Calculated properties

- RbKPdC2 (P3m1): hybrid DFT (HSE06) calculated minimum direct energy gap 2.397 eV
- PbSb2Te4 (R-3m): sX-LDA calculated minimum direct energy gap 0.467 eV
- C40 CrSi2, -3.6% uniaxial strain along [0001]: PBE0-1/3 calculated minimum direct energy gap 2.889 eV; vs lab value: unstrained CrSi2 (P6222): smallest direct gap = 0.67 eV (optical absorption)
- In2SSe2 (Cc): PBE0 calculated minimum direct energy gap 2.600 eV
- NaYOsH6 (F-43m), at 8 GPa: DD-RSH-CAM calculated minimum direct energy gap 5.205 eV
- ordered Na0.5Li0.5VS2 (P-3m1), on the lattice of NaLiTa2S4: LDA (VWN) calculated minimum direct energy gap 0.714 eV
- ordered In0.5Al0.5As0.5Sb0.5 (Pmm2), -2.4% biaxial strain in the (100) plane: r²SCAN0 calculated minimum direct energy gap 1.881 eV
- MgMoN2 (P63/mmc), +2.25% shear strain between [0001] and [11-20]: vdW-DF calculated minimum direct energy gap 1.599 eV
- ZrS3 (P21/m), +3% uniaxial strain along [010]: GFN1-xTB (tight binding) (remark: doubtful: it relaxed to a cell whose proportions differ from the given one's by over 8%) calculated minimum direct energy gap 1.186 eV; vs lab value: unstrained ZrS3 (ZrSe3 type, P21/m): smallest direct gap = 2.57 eV (single crystal, E perpendicular to b, optical absorption)
- GeSi3 (C2/m): hybrid DFT (HSE06) calculated minimum direct energy gap 1.414 eV
- TlAlPAs (R3m), on the lattice of InAlPAs: MS-PBEl calculated minimum direct energy gap 0.365 eV
- GeInSbSe (P3m1): HSE06+D3(BJ) calculated minimum direct energy gap 0.440 eV, harmonic average of the effective mass of holes over crystal directions 0.146 mₑ
- GaAl4PAs4 (Imm2), at 1.5 GPa: DFT (PBEsol) calculated minimum direct energy gap 1.375 eV
- chalcopyrite CuAlTe2, at 1 GPa: hybrid DFT (HSE06) calculated minimum direct energy gap 2.251 eV; vs lab value: CuAlTe2 (I-42d) at ambient pressure: band gap = 2.06 eV
- SrCaGe2Se4 (P2/m): r²SCAN+rVV10 calculated minimum direct energy gap 1.601 eV
- ordered Sc0.5In0.5N (P3m1), -4.5% uniaxial strain along [1-100]: rSCAN calculated minimum direct energy gap 1.640 eV
- In2PAs (P3m1), +1.2% biaxial strain in the (0001) plane: hybrid DFT (HSE06) calculated minimum direct energy gap 0.550 eV
- CdAlGaSe2Te2 (C2): hybrid DFT (HSE06) calculated minimum direct energy gap 2.314 eV
- Ba2In2O5 (Ima2): DD-PBE0+SOC calculated minimum direct energy gap 2.821 eV; vs lab value: optical gap = 2.94 eV (at an unstated temperature, by diffuse reflectance spectroscopy, on a polycrystal)
- SrNbNO2 (P4mm): DFT (LDA) calculated minimum direct energy gap 0.984 eV; vs lab value: SrNbNO2 (alloy, I4/mcm): band gap = 1.9 eV (optical absorption edge)
- RbBaAs (F-43m): SCAN0 calculated minimum direct energy gap 2.565 eV
- Zn2La2CuAgP4 (Cm): SCAN+rVV10 calculated minimum direct energy gap 0.415 eV
- KCd2InSe4 (I-42m), +2% biaxial strain in the (001) plane: hybrid DFT (HSE06) (remark: doubtful: it relaxed to a cell whose proportions differ from the given one's by over 8%) calculated minimum direct energy gap 1.542 eV, total energy per atom referenced to zero strain 1.586 meV atom⁻¹, direction-averaged in-plane stress σ_ip (positive for tension) 0.393 GPa
- ordered Mg0.25Zn0.75O (I-42m), +1% uniaxial strain along [100]: MS2 calculated minimum direct energy gap 1.357 eV; vs lab value: Mg0.25Zn0.75O (alloy, P63mc): band gap = 3.83 eV (film, optical absorption)
- ordered Hg0.25Cd0.75S (R3m): r²SCANh calculated minimum direct energy gap 1.437 eV
- ordered Sc0.2Ga0.4Al0.4N (R3m), -0.5% biaxial strain in the (0001) plane: HSE12 calculated minimum direct energy gap 4.270 eV, total energy per atom referenced to zero strain 0.794 meV atom⁻¹, direction-averaged in-plane stress σ_ip (positive for tension) -2.229 GPa
- Sr2SnI6 (C2/m), +1.5% biaxial strain in the (001) plane: r²SCAN+rVV10 calculated minimum direct energy gap 2.739 eV
- Ba2Bi2O2Se3 (C2/m): DFT (PBEsol) calculated minimum direct energy gap 1.333 eV
- Al4Se4BrClI2 (P1), on the lattice of Al4Te4BrClI2: SCAN0 calculated minimum direct energy gap 3.744 eV
- WSCl4 (P-1), at 2 GPa: r²SCAN+D3(BJ) calculated minimum direct energy gap 1.873 eV
- BN (F-43m), -1.5% uniaxial strain along [111]: PBEsol+D3(BJ) calculated minimum direct energy gap 8.602 eV; vs lab value: BN (hexagonal (h-BN), P63/mmc): smallest direct gap = 6.4 eV (film, 300 K, photocurrent spectroscopy)
- ZnSiN2 (R3m), at 5 GPa: HSE06+D3(BJ) calculated minimum direct energy gap 2.226 eV